Computed values

LiHgSeI (space group R3m) | GW (G0W0 from PBE) | theoretical smallest direct gap 0.657 eV
OPb (space group P42/mnm) | B3LYP | theoretical smallest direct gap 0.981 eV [experiment: OPb (P4/nmm): smallest direct gap = 2.84 eV (300 K, optical absorption)]
InAlN2 (space group R3m), +0.8% biaxial strain in the (10-10) plane | HSE06 | theoretical smallest direct gap 1.839 eV [experiment: Al0.5In0.5N (alloy, wurtzite, P63mc): optical gap = 2.56 eV (film, sputtered on sapphire, degenerate n-type 10^20-10^21 cm-3, Burstein-Moss shifted)]
MgZnGe2P4 (space group I-4), on the lattice of MgCdGe2P4 | HSE12s | theoretical smallest direct gap 1.846 eV
BaPbSe2 (space group P4/mmm) | HSE06 | theoretical smallest direct gap 1.593 eV
MgNa2PbSe4 (space group I-4), P = 1 GPa | LDA (remark: doubtful: it relaxed to a cell whose proportions differ from the given one's by over 8%) | theoretical smallest direct gap 1.040 eV
CsNO2 (space group Cm) | HSE06 | theoretical smallest direct gap 4.751 eV
InGaZnO4 (space group R3m), +1% uniaxial strain along [0001] | r2SCAN | theoretical smallest direct gap 1.728 eV [experiment: unstrained InGaZnO4 (R-3m): band gap = 3.27 eV (powder, optical gap)]
As3Ga2In4P3 (space group P3m1), P = 4 GPa | PBE0 | theoretical smallest direct gap 1.736 eV
BaO3Pd (space group P63mc) | vdW-DF-C09 | theoretical smallest direct gap 1.570 eV
Al2As3In (space group Imm2), (001) in-plane biaxial strain of -3.6% | r2SCAN | theoretical smallest direct gap 1.718 eV
HfOS (space group P4/nmm) | HSE06 | theoretical smallest direct gap 1.900 eV
Cd5S2Te3 (space group I-4m2) | WC | theoretical smallest direct gap 0.641 eV
HfPt3S3Se5 (space group Pm) | HSE06+D3(BJ) | theoretical smallest direct gap 0.896 eV | hole mass (harmonic mean over directions) 0.564 m_e
SZn (space group P3m1), (10-10) in-plane biaxial strain of +2% | PBEsol | theoretical smallest direct gap 1.872 eV [experiment: unstrained SZn (sphalerite, F-43m): band gap = 3.6 eV (at Γ)]
3R-AgAlO2, sheared by +3% between the [0001] and [11-20] axes | HSE06 | theoretical smallest direct gap 4.147 eV